First-principles data

r²SCAN predicts that ZnMoN2 (P63/mmc) has a r2SCAN high-frequency relative permittivity of 13.50. PBE gives lanthanum titanium trioxide (LaTiO<sub>3</sub>) (R-3c) a net spin moment of 0.04 μ_B/atom. Measurements on LaTiO3 (phase not stated) find a saturation moment per atom of 0.0014 μB (polycrystal, 4.2 K, weak ferromagnet, approximate value). PBE gives β-tridymite silica a crystallographic density D<sub>x</sub> of 1.92 g/cm^3, an energy relative to the most stable decomposition products of 15 meV atom⁻¹ and an E<sub>coh</sub> per atom of 6.37 eV per atom. Measurements on it find a density of 2.2 g/cm³ (high tridymite, given as specific gravity). Measurements on SiO2 (phase not stated) find a cohesive energy of 6.43 eV per atom (heats of formation). r²SCAN predicts that Gd<sub>2</sub>CI (R-3m) has a net spin moment of 3.69 μ_B/atom. r2SCAN+rVV10 predicts that RaPbCl<sub>6</sub> (R-3) has a ΔE for Cl<sub>2</sub> release of 0.22 eV per molecule and a mass loss as Cl<sub>2</sub> in the first decomposition step of 11.0 %. r2SCAN+rVV10 gives Li<sub>2</sub>SiS<sub>3</sub> (Cc) a computed direct gap E<sub>g</sub>^dir of 3.59 eV. r2SCAN+U predicts that FeAu<sub>3</sub>F<sub>6</sub> (P-31m) has a net spin moment of 0.00 μ_B/atom. r²SCAN gives NaMnF<sub>5</sub> (C2/m) a net spin moment of 0.00 μ_B/atom. r²SCAN predicts that Sr2ScTaO6 (Fm-3m) has a cell volume per atom of 13.2 A^3/atom. r²SCAN gives chlorotrifluorosilane (SiClF<sub>3</sub>) (R3m) a r2SCAN high-frequency relative permittivity of 1.77. r²SCAN gives δ-Pd<sub>2</sub>Al<sub>3</sub> a crystallographic density D<sub>x</sub> of 6.14 g/cm^3, an E<sub>coh</sub> per atom of 4.60 eV per atom and an electronic DOS g(E<sub>F</sub>) of 0.217 per eV per atom. Experimentally, it has a density of 6.132 g/cm³ (X-ray). r²SCAN predicts that MgCu2-type SrAl<sub>2</sub> has a bulk modulus B<sub>0</sub> of 52 GPa. r2SCAN fit to orders, Monte Carlo gives BaFe<sub>2</sub>Se<sub>2</sub>S<sub>2</sub> (C2/m) (transition: Néel) a Néel temperature T<sub>N</sub> from a fit to the energies of magnetic orderings of 720 K. PBE predicts that K2HfSe3 (Cmcm) has a ΔE<sub>f</sub> of -1.34 eV per atom. r²SCAN predicts that LaPtIn<sub>4</sub> (Pmma) has a ΔE<sub>f</sub> of -0.59 eV per atom. r2SCAN+rVV10 predicts that Na3LaSb2 (Pmn21) has a net spin moment of 0.00 μ_B/atom. HSE06 predicts that Rb<sub>3</sub>CuSnO<sub>5</sub> (P2<sub>1</sub>/m) has a computed VBM–CBM gap of 2.05 eV. r2SCAN+rVV10 gives MnNiBe<sub>2</sub> (P4/mmm) a ΔE<sub>f</sub> of -0.28 eV per atom. r²SCAN gives FeRuF6 (R-3) a cell volume per atom of 12.4 A^3/atom. r2SCAN+rVV10 gives K<sub>2</sub>Ni<sub>5</sub>P<sub>5</sub> (I4/m) a cell volume per atom of 18.8 A^3/atom. r²SCAN gives RuRh6B3 (P63mc) (no spin) a ΔE<sub>f</sub> of -0.24 eV per atom. r2SCAN+D4 gives GaSe<sub>3</sub>S<sub>3</sub>Br<sub>3</sub> (P-1) a ΔE<sub>f</sub> of -0.34 eV per atom. r²SCAN predicts that RbMgRu<sub>4</sub>SiAs<sub>3</sub> (I4/mmm) has a crystallographic density D<sub>x</sub> of 6.49 g/cm^3, an energy relative to the most stable decomposition products of 9 meV atom⁻¹, an E<sub>coh</sub> per atom of 4.61 eV per atom and an electronic DOS g(E<sub>F</sub>) of 0.20 per eV per atom. r²SCAN predicts that PaPtGe (Pnma) has a crystallographic density D<sub>x</sub> of 13.95 g/cm^3, an energy relative to the most stable decomposition products of 26 meV atom⁻¹ and an E<sub>coh</sub> per atom of 6.24 eV per atom. an optimally tuned hybrid with spin-orbit coupling gives bismuth selenobromide (BiSeBr) (Pnma) a computed VBM–CBM gap of 1.85 eV. As measured, BiSeBr (Pnma) has a band gap of 1.5 eV (experimental value quoted from Springer Materials). HSE06 gives K<sub>3</sub>AsO<sub>4</sub> (I-43m) a computed direct gap E<sub>g</sub>^dir of 5.53 eV, a crystallographic density D<sub>x</sub> of 2.95 g/cm^3 and an energy relative to the most stable decomposition products of 78 meV atom⁻¹. As measured, K3AsO4 (phase not stated) has a density of 2.8 g/cm³ (298 K). r²SCAN predicts that U<sub>2</sub>BN (R-3m) has a max. atomic moment of 1.81 μ_B, a net magnetization of 0.00 T, a Fermi-level spin polarization magnitude of 0.0 % and an energy of the lowest non-ferromagnetic order relative to the ferromagnetic state of -35.3 meV per magnetic atom. r2SCAN+rVV10 predicts that Cs<sub>2</sub>Ag<sub>3</sub>TlP<sub>2</sub> (R3m) has a net spin moment of 0.00 μ_B/atom. r²SCAN gives Mo<sub>2</sub>RuB<sub>2</sub> (P4/mbm) a ΔE<sub>f</sub> of -0.33 eV per atom. r2SCAN+rVV10 gives rock salt thallium bromide (Fm-3m) a crystallographic density D<sub>x</sub> of 6.56 g/cm^3, an energy relative to the most stable decomposition products of 33 meV atom⁻¹ and an E<sub>coh</sub> per atom of 2.84 eV per atom. In experiments on TlBr (Pm-3m), the density is 7.5 g/cm³ (298 K) and the cohesive energy is 2.4 eV per atom. r2SCAN+rVV10 gives Li<sub>4</sub>TlBr<sub>5</sub> (I4/m) a net spin moment of 0.00 μ_B/atom. HSE06 gives ZnZr<sub>2</sub>N<sub>2</sub>Cl<sub>4</sub> (Pmm2) a computed VBM–CBM gap of 3.09 eV.